Calculated properties

[HSE06@PBE] orthorhombic CdMg5S6 (Cmm2, #35): calculated minimum direct energy gap = 1.493 eV
[DFT (PBEsol)] CaZn2P2 (P-3m1), -3% uniaxial strain along [0001] (remark: doubtful): mean electronic dielectric constant ε∞ = 11.53, direction-averaged n(0) = 3.396
[DFT (r2SCAN)] monoclinic Na2Zn2O3 (P21/c, #14), -3.6% biaxial strain in the (100) plane: unit cell dimension a = 5.832 Å, lattice parameter b = 5.664 Å, lattice parameter c = 5.711 Å, density = 4.363 g/cm³, ⟨dNN⟩ = 2.018 Å, minimum distance from Zn to its nearest neighbors = 1.923 Å
[PBE+D3(BJ)] monoclinic NbW3S7Se (Cm, #8), -1% uniaxial strain along [100]: d_max from W to its first coordination shell = 2.538 Å, average lateral strain = 0.091 %
[GW (G0W0@PBE)] cubic BaTiO3 (Pm-3m, #221), -4.5% biaxial strain in the (001) plane: calculated minimum direct energy gap = 3.231 eV [expt.: unstrained BaTiO3 (Pm-3m): band gap 3.41 eV (thermal gap from high-temperature equilibrium conductivity (above 600 C), conductivity minimum vs PO2)]
[MEAM (force field)] face-centered cubic Ti: G_Hill = 46.58 GPa, Hill-averaged Young's modulus = 122.3 GPa, E − E_hcp = 48.24 meV per atom, ν (Hill average) = 0.312, polycrystalline longitudinal sound velocity = 6.158 km/s, transverse wave speed cT in a polycrystalline solid = 3.216 km/s [expt.: Ti (P63/mmc): shear modulus 44 GPa, longitudinal speed of sound 6130 m/s (293 K), transverse speed of sound 3000 m/s, or 3 km/s (mean value); Ti (hcp, P63/mmc): Young's modulus 116 GPa, Poisson's ratio 0.34]
[PBE0] trigonal Mg3H4O5 (P-3m1, #164), +2.4% uniaxial strain along [1-100]: calculated minimum direct energy gap = 6.393 eV
[rVV10] δ-NbN, at 12 GPa: V/N = 10.7 Å3/atom [expt.: NbN (Fm-3m) at ambient pressure: volume 10.50 Å³/atom (diffraction)]
[DFT (PBE)] cubic AlSb (F-43m, #216): birefringence (ne − no) = 0.000
[DFT (r2SCAN)] orthorhombic AuInH4 (Cmmm, #65), at 4.5 GPa: electronic density of states near the Fermi level (within about 0.2 eV) = 0.109 states/eV per atom
[DFT (PBEsol)] cubic Ca2NiMoO6 (Fm-3m, #225): highest spin magnetic moment among all atomic sites = 1.569 Bohr magnetons
[PET-MAD-S 1.6 (machine-learned potential)] Al2PAs (P-4m2): energy relative to the ordered R3m structure = -1.750 meV per atom